compound & symmetry & functional & volume [Å³ per atom] & experiment \\
\hline
trigonal B$_{7}$HfHgSc$_{3}$ & P$\bar{3}$m1 & r2SCAN meta-GGA & 11.4 & - \\
NbNi5Cu2Te2 & I4/mmm & r2SCAN meta-GGA & 14.4 & - \\
rhombohedral N$_{5}$Sc$_{3}$Ti$_{2}$ & R$\bar{3}$m & r2SCAN meta-GGA & 10.5 & - \\
triclinic Al$_{10}$GaKS$_{24}$Zn$_{8}$ & P1 & HSE06 hybrid DFT & 21.8 & - \\
rhombohedral As$_{9}$Ge$_{3}$Pd$_{4}$ & R3 & r2SCAN meta-GGA & 20.1 & - \\
hexagonal NV$_{2}$Zn & P6$_{3}$/mmc & r2SCAN meta-GGA & 11.6 & - \\
tetragonal AsLaTeYb & P4/mmm & r²SCAN+rVV10 & 29.9 & - \\
tetragonal Ir$_{8}$Nb & I4/mmm & r2SCAN meta-GGA & 14.5 & - \\
Ag2Ge13O24 & P21/c & DFT (PBEsol) & 10.5 & - \\
C15 ZrFe2 & Fd-3m & DFT (PBEsol) & 13.8 & volume = 14.83 Å³/atom (diffraction) \\
monoclinic O$_{2}$Si & C2/m & r2SCAN meta-GGA & 14.5 & O2Si (P3121): volume = 12.58 Å³/atom (diffraction) \\
ReAl2 & I4/mmm & r2SCAN meta-GGA & 14.4 & - \\
monoclinic Cl$_{2}$NTa & C2/m & r²SCAN+rVV10 & 20.9 & - \\
triclinic O$_{48}$Sb$_{16}$UW$_{7}$ & P1 & r²SCANh & 14.4 & - \\
Zr6B4AsN3 & P-6m2 & r2SCAN meta-GGA & 12.4 & - \\
tetragonal Nb$_{3}$Re$_{5}$Ta$_{2}$ & P4/mmm & r2SCAN meta-GGA & 16.2 & - \\